DFT results

Crystal; Symmetry; System; Theory; Remark; Volume [Å³/atom]; experimental value
triclinic CaAgI₅Br; P1; -; HSE06; -; 39.9; -
orthorhombic Y₂NiSi; Amm2; -; MACE-MPA-0 (machine-learned potential); -; 21.4; -
chalcopyrite CuGaSe2; I-42d; at 2 GPa; r²SCAN; -; 21.2; CuGaSe2 (I-42d) at ambient pressure: volume = 21.76 Å³/atom (293 K, diffraction)
monoclinic VRh; P2/m; -; PBEsol; -; 13.2; VRh (P4/mmm): volume = 13.58 Å³/atom (diffraction)
tetragonal LiCu₂BiS₄; I4̄2m; -; PBEsol; -; 20.4; -
monoclinic TaAl; P2₁/m; -; rev-vdW-DF2; -; 16.6; -
tetragonal Cu₂TlAlTe₄; I4̄2m; -; PBEsol; -; 28.7; -
CdHgS2; P3m1; 4 + 4 superlattice; PBEsol; -; 25.0; -
BaAg2SiSe4; I-42m; +0.5% biaxial strain in the (001) plane; PET-OMAD-S (machine-learned potential); -; 25.4; -
triclinic Li₂MgPbSe₃S; P1; -; B3LYP; -; 26.5; -
tetragonal Ta₈AlGaGe₂; P422; -; MS-B86bl; -; 16.7; -
marcasite-type ruthenium diantimonide; -; -; SCAN+rVV10; -; 21.1; volume = 21.05 Å³/atom (diffraction)
tetragonal Ti₂VNi; P4/mmm; -; HSE06; -; 14.0; -
trigonal Ti₃TaZn₂; P3̄m1; -; r²SCAN+SOC; -; 16.0; -
tetragonal Ru₄NiAu; P4/mmm; -; GAM; -; 14.1; -
BaAgI3; C2/m; -; r²SCAN; -; 41.7; -
orthorhombic Pd₅Ag₃; Cmmm; -; EAM (force field); -; 15.4; -
monoclinic MgY₂F₈; C2/m; uniaxial strain ε = +3% along [010]; PET-OMat-S (machine-learned potential); -; 13.6; -
cristobalite-type boron arsenate; -; biaxially strained by +2.4% in the (110) plane; r²SCAN; -; 11.9; unstrained BAsO4 (I-4): volume = 11.26 Å³/atom (diffraction)
trigonal AsSeCl; P3m1; under 1 GPa; rVV10; -; 24.0; -
B19 TiAu martensite; -; biaxially strained by +0.5% in the (001) plane; PET-OMat-S (machine-learned potential); -; 17.2; unstrained TiAu (Pm-3m): volume = 17.23 Å³/atom (diffraction)
orthorhombic MgSn₅; Cmmm; -; r²SCAN; -; 26.1; -
hexagonal HfGaAl; P6̄m2; -; PBEsol; -; 16.9; -
trigonal KCu₃Se₂; P3̄m1; -; PBEsol; doubtful: two programs disagree under PBEsol; 24.6; -
orthorhombic SnSi₃; Pmma; uniaxial strain ε = -2% along [001]; rMS-RPBEl; -; 23.4; -
tetragonal BaLa₃Pd; I4mm; -; HSE06; -; 40.3; -
monoclinic TiMo₅; C2/m; -; EAM (force field); -; 15.9; -
TiSTe; P63mc; -; r²SCAN+rVV10; -; 23.6; -
In3GaAs2Sb2; C2/m; -; PBEsol; -; 23.9; -
triclinic In₄Bi₃SbS₄; P1; -; r²SCAN+D3(BJ); -; 30.0; -
HfAg5; P4/mmm; -1% biaxial strain in the (001) plane; optB88-vdW; -; 18.6; -
trigonal Au₂AgGa₂; P3̄m1; -; PET-OMat-S (machine-learned potential); -; 19.4; -